CS2 [Pbcn] by HSE06+D3 (remark: doubtful) → effective mass of electrons 1.52 m_e
Mn3Sb [Cmcm] by PBEsol (remark: doubtful: it relaxed to a cell whose proportions differ from the given one's by over 8%) → magnetic moment per atom 0.92 μ_B/atom
Sn2CdO2Br2 [C2/m] by HSE06 → theoretical band-gap energy 2.75 eV
ZrAg2Rb2Se4 [C222], at 4 GPa by r2SCAN → optical absorption threshold at 10 per micron 2.821 eV, reflectance R at λ = 589 nm 21.90 %, RI at 589 nm 2.760, extinction coefficient k at 589 nm 0.002, RI at 193 nm 1.924, extinction coefficient k at 193 nm 1.184
IrCo3Ni [Imm2], -1% biaxial strain in the (010) plane by PBEsol → magnetic moment per atom 0.00 μ_B/atom
MgLaAgGa2 [I-4m2] by PET-MAD-S 1.6 (machine-learned potential) → cell volume per atom 21.5 Å3/atom
3R-NbS2 [R3m] by HSEsol → N(E) within ~0.2 eV of E_F 0.668 states/eV per atom, mean Fermi speed 3.137 10⁵ m/s
C2H6Zn [P2_1/c], at 4 GPa by HSE06+D3 (remark: doubtful) → hole effective mass (harmonic mean over directions) 1.578 m_e
AuCdBa6 [I4/mmm] by PBEsol → heat of formation -0.23 eV atom⁻¹
B2Al3As4Sb [Imm2] by LAK → cell volume per atom 20.8 Å3/atom
NaCl-type YSe, uniaxially strained by -1.6% along [001] by LAK → theoretical band-gap energy 0.00 eV; vs measured: unstrained YSe (Fm-3m): band gap 0 eV (a metal, no gap)
C18H4Cl4As4S4 [P-1], uniaxially strained by +1.5% along [001] by r²SCAN+D3(BJ) → a-axis length 7.145 Å, b-axis lattice constant 8.425 Å, c lattice constant 10.05 Å, ρ 2.413 g cm⁻³, mean nearest-neighbour distance 1.456 Å, min. C–1NN distance 1.082 Å
Sc2YO3 [P-3m1] by MACE-MPA-0 (machine-learned potential) → softest optical mode frequency at q = 0 (negative if unstable) 113.9 1/cm
CuFeNiCo [Pmm2], +3% biaxial strain parallel to (001) by PBEsol → a-axis length 2.533 Å, b-axis lattice constant 8.286 Å, c lattice constant 4.273 Å, ρ 8.778 g cm⁻³, mean nearest-neighbour distance 2.481 Å, min. Cu–1NN distance 2.480 Å
CdMgTe2 [P-4m2] by LDA → θ_D from the mean sound velocity 172.2 K
Ni7Cu2 [P-62m] by HSE06 (remark: doubtful) → heat of formation 0.00 eV atom⁻¹
AgCuNi12Zn2 [Cmmm], -1.5% biaxial strain parallel to (001) by PBEsol → N(E) within ~0.4 eV of E_F 1.326 states/eV per atom, spin polarization near E_F -41.62 %, maximum atom-resolved spin moment 0.468 Bohr magnetons, elastic strain energy 5.093 meV/atom, ⟨σ_∥⟩ (tension positive) -5.015 GPa
La4As2SbBi [P2/m], uniaxially strained by +1.2% along [100] by r2SCAN → distance from As to its farthest first-shell neighbor 3.158 Å, ⟨ε_⊥⟩ -0.334 %
SnCdK2I6 [R3], +2% biaxial strain parallel to (0001) by r2SCAN → effective mass of electrons 0.37 m_e
SbSeBr [P3m1], ordered P3m1 structure with 38% unlike-atom pairs by rev-vdW-DF2 → total energy with respect to the P63mc-ordered phase 3.926 meV/atom
Ga2In [I4/mmm], +3% biaxial strain parallel to (001) by BEEF-vdW → N(E) within ~0.2 eV of E_F 0.450 states/eV per atom, mean Fermi speed 12.32 10⁵ m/s
RuPt2AgCu4 [R-3m] by PBEsol → a-axis length 4.215 Å, c lattice constant 20.59 Å, ρ 13.42 g cm⁻³, mean nearest-neighbour distance 2.550 Å, min. Pt–1NN distance 2.530 Å, distance from Pt to its farthest first-shell neighbor 3.007 Å
MoN [Pnma] by PBEsol → B_0 365 GPa; vs measured: MoN (P63mc): bulk modulus 345 GPa (powder, synchrotron X-ray diffraction in a diamond anvil cell)
RuCr3Mn2Ta2 [Pmmm] by rMS-RPBEl (remark: doubtful) → N(E) within ~0.2 eV of E_F 0.535 states/eV per atom, spin polarization near E_F 68.35 %, maximum atom-resolved spin moment 3.481 Bohr magnetons